Computed values

## MgCaSrSe₃ (space group No. 15)
CAM-B3LYP results
computed band gap: 5.82 eV

## Cr₂LaSi₂C (space group No. 123), -1% uniaxial strain along [001]
r2SCAN results
lowest optical phonon at the zone centre (negative if imaginary): 162.2 cm⁻¹

## ZnCaO₂ (space group No. 63)
rev-vdW-DF2 results
hole mass (harmonic mean over directions): 1.123 m_e

## InGaN2 (space group P3m1), -1% uniaxial strain along [0001]
evGW@r2SCAN results
computed band gap: 1.47 eV
experiment: In0.5Ga0.5N (alloy, wurtzite, P63mc): band gap 1.75 eV (film, 295 K, optical absorption)

## VTaNbIr (space group F-43m), on the lattice of TiTaNbIr
PBEsol results
remark: doubtful
mean Fermi velocity: 2.522 10⁵ m/s

## Al₄GaAs₅ (space group No. 82)
PBEsol results
remark: without LO-TO splitting
highest zone-center phonon: 353 cm-1

## Sn₇GeAs₈Se₈ (space group No. 3), at 4 GPa
HSE06+D3(BJ) results
computed smallest direct gap: 1.855 eV

## Hf5ZrRh4Cu2 (space group I4/mmm)
vdW-DF-cx results
density of states within about 0.4 eV of the Fermi level: 0.788 states/eV per atom

## MoNi2 (space group Cmcm), on the lattice of MoRh2
HISS+SOC results
density of states within about 0.2 eV of the Fermi level: 0.585 states/eV per atom

## Zn₂CdMgTe₄ (space group No. 160)
r2SCAN+D3(BJ) results
volume: 30.9 Å³/atom

## Al₃GaSb₄ (space group No. 160)
HISS results
volume: 28.9 Å³/atom

## PbNd₃N (space group No. 221)
HSE06 results
remark: doubtful: the cells may be in different spin or electronic states, so their differences needn't come from the stated change
density of states within about 0.2 eV of the Fermi level: 1.809 states/eV per atom
spin polarisation near the Fermi level: 98.66 %
largest spin moment on one atom: 3.439 μB